Computed values

| Crystal | Symmetry | Case | Functional | Remark | Static dielectric constant ε_0 | experiment |
|---|---|---|---|---|---|---|
| alpha-quartz SiO2 | P3_221, #154 | - | PBEsol+D3(BJ)-ATM | - | 4.8 | static permittivity 4.5 (hexagonal, at 1 MHz) |
| LiHS | Pmc2_1, #26 | -1% strain applied along the [010] axis | PBEsol | - | 5.4 | - |
| Ba2PCl | R-3m, #166 | +1.6% axial strain along [11-20] at fixed cross-section | PBEsol | doubtful | 17.4 | - |
| Si9Ge3N16 | P1 | -0.5% biaxial strain in the (100) plane | r2SCAN | - | 8.0 | - |
| NaAgClBr | R3m | +2% biaxial strain in the (0001) plane | PBE | - | 12.1 | - |
| tetragonal YOCl | P4/nmm, #129 | - | LDA | - | 15.1 | - |
| ordered Hf0.5Zr0.5O2 | P-4m2, #115 | - | PBEsol | - | 55.3 | Hf0.5Zr0.5O2 (orthorhombic Pca2_1 (ferroelectric), Pca21): static permittivity 32 (film, 10 nm, 300 K, capacitance-electric field measurement) |
| wurtzite CdS | P6_3mc, #186 | +1.6% biaxial strain parallel to (0001) | PBE | doubtful | 10.4 | unstrained CdS (P63mc): static permittivity 9.12 |
| cubic perovskite RbZnF3 | - | - | r2SCAN+D4 | - | 7.3 | - |
| anatase TiO2 | I41/amd | -3% biaxial strain in the (001) plane | PBE | - | 37.2 | unstrained TiO2 (anatase, I41/amd): static permittivity 31 (298 K, at 1 MHz) |
| spinel MgGa2O4 | Fd-3m | - | PBEsol | - | 10.1 | static permittivity 9.3 (spinel, maximum value among ceramics) |
| Li6SbBi | R-3m, #166 | +1% biaxial (0001) strain at constant perpendicular cell length | PBEsol | doubtful | 24.0 | - |
| TlF | F-43m | - | PBE | - | 8.5 | - |
| TiSiO4 | Cmmm, #65 | lattice parameters set to GeSiO4 values | PBE | doubtful | 49.3 | Ti0.5Si0.5O2 (alloy): static permittivity 23 (sol-gel film calcined at 600 C, 0.5 kHz to 13 MHz, approximate) |
| Al3PAs2 | P3m1, #156 | pressure: 2 GPa | PBEsol | - | 11.0 | - |
| ordered Ga0.5Al0.5P | P-4m2, #115 | +1.6% axial strain along [100] at fixed cross-section | PBE | - | 11.8 | - |
| Cd2Zn2S3Se | P3m1, #156 | - | PBEsol | doubtful | 10.1 | - |
| BeO | P4_2/mnm, #136 | +1% biaxial strain parallel to (001) | r2SCAN | - | 6.9 | unstrained BeO (P63mc): static permittivity 6.6 (microwave) |
| YSc2InN4 | I-4m2 | - | r2SCAN | doubtful | 65.4 | - |
| LuTaO4 | Pc | - | PBEsol | - | 20.7 | LuTaO4 (M'-type fergusonite, P2/a, P2/c): static permittivity 16.2 (ceramic, 300 K, infrared reflectivity fit) |
| C | Fd-3m, #227 | - | r2SCAN | - | 5.8 | static permittivity 5.7 (roughly) |
| ordered ZnTe0.5Se0.5 | P-4m2, #115 | -1% biaxial strain parallel to (100) | PBE | doubtful | 11.6 | - |
| cubic K2SiF6 | - | - | r2SCAN | - | 4.9 | - |
| ZnO | P42/mnm | -1% uniaxial strain along [001] | PBE | doubtful | 10.2 | unstrained ZnO (P63mc): static permittivity 8.75 |
| ordered Mg0.5Zn0.5O | P4/mmm, #123 | +3% axial strain along [110] at fixed cross-section | PBEsol | - | 20.6 | - |
| Sr4As2O | I4/mmm, #139 | +3% axial strain along [110] at fixed cross-section | PBEsol | doubtful | 55.1 | - |
| ZrSn3C4 | P-43m, #215 | +1.5% strain applied along the [001] axis | r2SCAN | - | 15.2 | - |
| ordered AlP0.5As0.5 | R3m, #160 | +3% biaxial (0001) strain at constant perpendicular cell length | PBEsol | - | 11.6 | - |
| Na2TaNbO6 | R3, #146 | - | PBE | - | 64.0 | - |
| MgCdZn2S4 | P3m1, #156 | - | PBEsol | - | 8.6 | - |
| InAl5As6 | P31m, #157 | - | PBE | - | 12.3 | - |
| wurtzite AlSb | - | under +1.5% shear between [1-100] and [0001] | PBEsol | doubtful | 13.0 | unstrained AlSb (zincblende, F-43m): static permittivity 11 |